When SrCaZnP2 (strontium calcium zinc phosphide) (Cmc21) (-3% biaxial strain parallel to (001)) is calculated with vdW-DF, the calculated band-gap energy is 1.04 eV. We ran HSE12 on SrPb5Se6 (strontium lead selenide) (C2/m) and found that its calculated band-gap energy is 1.59 eV. When ordered Hg0.75Zn0.25S0.5Se0.5 (Cmm2) (-3% [100] uniaxial strain, lateral dimensions fixed) is calculated with rev-vdW-DF2, the calculated band-gap energy is 0.00 eV. We ran CAM-B3LYP on C5H4N2O3S2 (P-1) (under biaxial strain of -3.6% in the (001) plane, other dimensions fixed) and found that its calculated band-gap energy is 5.88 eV. When Mg2Zn3S3Te2 (R3m) is calculated with B3LYP, the calculated band-gap energy is 1.86 eV. When AlPb2TaO6 (aluminum lead tantalum oxide) (I4/m) (cell parameters taken from ScPb2TaO6) is calculated with PBEsol, the calculated band-gap energy is 2.56 eV. When MgZnCo4S8 (F-43m) (-3% biaxial strain in the (111) plane) is calculated with PBEsol+DMFT, the calculated band-gap energy is 0.57 eV. We ran HSE06+D3 on HfPt2S2Se4 (Cm) and found that its calculated band-gap energy is 1.35 eV. We ran r2SCAN on SrTa2O6 (strontium tantalum oxide) (P-31m) and found that its calculated band-gap energy is 4.89 eV. In experiments on SrTa2O6 (orthorhombic, Pnma), the band gap is 4.4 eV. When C18H10F2N2S4 (P-1) is calculated with HSE06+D3(BJ) (remark: doubtful: the k-mesh, or the interpolation on it, may be too coarse), the calculated band-gap energy is 0.00 eV. When SrIrPd (Imma) is calculated with HSE06, the calculated band-gap energy is 0.00 eV. When Fe3CoPdNi intermetallic (P4mm) is calculated with PBEsol+DMFT, the calculated band-gap energy is 0.00 eV. We ran GW (G0W0 from PBE) on hexagonal La2O3 (P-3m1) and found that its calculated band-gap energy is 5.40 eV. Experiment gives La2O3 (P-3m1) a band gap of 5.4 eV (single crystal, optical absorption edge). We ran rev-vdW-DF2 on Hf2Zr2NbS10 (hafnium zirconium niobium sulfide) (P3m1) (P = 0.5 GPa) and found that its calculated band-gap energy is 0.00 eV. We ran M06-SX on Ca2CuInO3S (P4/nmm) (on the lattice of Sr2CuInO3S) and found that its calculated band-gap energy is 1.61 eV. When Sr2BiSbO6 (R-3) is calculated with N12-SX, the calculated band-gap energy is 3.50 eV. We ran HISS+SOC on Sr2Lu2O5 (P4/mmm) and found that its calculated band-gap energy is 4.52 eV. When K2HgSnSe4 (potassium mercury tin selenide) (I-42m) is calculated with DD-r²SCANH, the calculated band-gap energy is 2.78 eV. In experiments on K2HgSnSe4 (tetragonal), the band gap is 2.01 eV. We ran LDA on Ti2Ru4Ni2B (titanium ruthenium nickel boride) (I4/mmm) and found that its calculated band-gap energy is 0.00 eV. We ran OFR2 on SrCu2O3 (Pmmn) and found that its calculated band-gap energy is 0.00 eV. When Ca4Ni4Al intermetallic (C2/m) (under biaxial strain of +1.5% in the (010) plane, other dimensions fixed) is calculated with HSE06, the calculated band-gap energy is 0.00 eV. We ran GLLB-SC on GeSnO4 (C2) (at 2.5 GPa) and found that its calculated band-gap energy is 3.66 eV. When Sc6Zn5Al intermetallic (Cmmm) is calculated with PBEsol, the calculated band-gap energy is 0.00 eV. When CoPtAl2 intermetallic (P21) (uniaxial [100] strain of +0.75%) is calculated with HSE06, the calculated band-gap energy is 0.00 eV.